DFT results

W2SSe2Te [P3m1, No. 156] / rev-vdW-DF2 / V/N 21.1 Å3/atom
C24H56BiI9N4 [P-1], +3% uniaxial strain along [010] / r2SCAN+SOC / calculated bandgap energy 2.14 eV [experiment: unstrained C24H56BiI9N4 (P-1): optical gap = 1.58 eV (absorption onset)]
Mg2Hg6S5Se3 [P3m1], -2.4% biaxial strain in the (11-20) plane / BEEF-vdW / calculated bandgap energy 0.00 eV
rosiaite (PbSb2O6), at 7.5 GPa / GGA-PBEsol (remark: without LO-TO splitting) / highest-frequency Γ mode without LO–TO splitting 670 cm^-1
MgSn2ZnO4 (magnesium tin zinc oxide) [Imm2, No. 44] / HSE06+D3 / V/N 16.7 Å3/atom
Zr2Mo2C3N [R-3m] / GGA-PBEsol / calculated bandgap energy 0.00 eV
GaCaAsO [P63mc, No. 186], shear strain of +1.5% between the [0001] and [1-100] directions / HISS / calculated bandgap energy 2.83 eV
CsCdCoH6 (cesium cadmium cobalt hydride) [P312, No. 149], at 3 GPa / r²SCAN / average electron effective mass 1.07 m₀
C2H6Zn [P21/c], at 4 GPa / rVV10 / hole effective mass mh* harmonically averaged over directions 1.647 m₀
MoWS3Se, two-dimensional crystal, uniaxial strain of +2% in the sheet plane, transverse to the shortest primitive vector / GGA-PBEsol (remark: doubtful) / conduction band minimum below the vacuum level 4.30 eV
C28H12F4N4O2S2 [P-1, No. 2] / LDA (remark: doubtful: the gap is so narrow that the bands may be inverted) / hole effective mass mh* harmonically averaged over directions 1.381 m₀
Al6N3As2Sb [Cm, No. 8] / PET-MAD-S 1.6 (machine-learned potential) / Hill-averaged shear modulus GH 57.23 GPa / Hill-averaged Young's modulus 145.6 GPa / Poisson's ratio (Hill) 0.272 / isotropic aggregate VP 6.739 km s⁻¹ / aggregate shear-wave velocity VS 3.772 km s⁻¹ / Debye temperature from elastic constants 492.4 K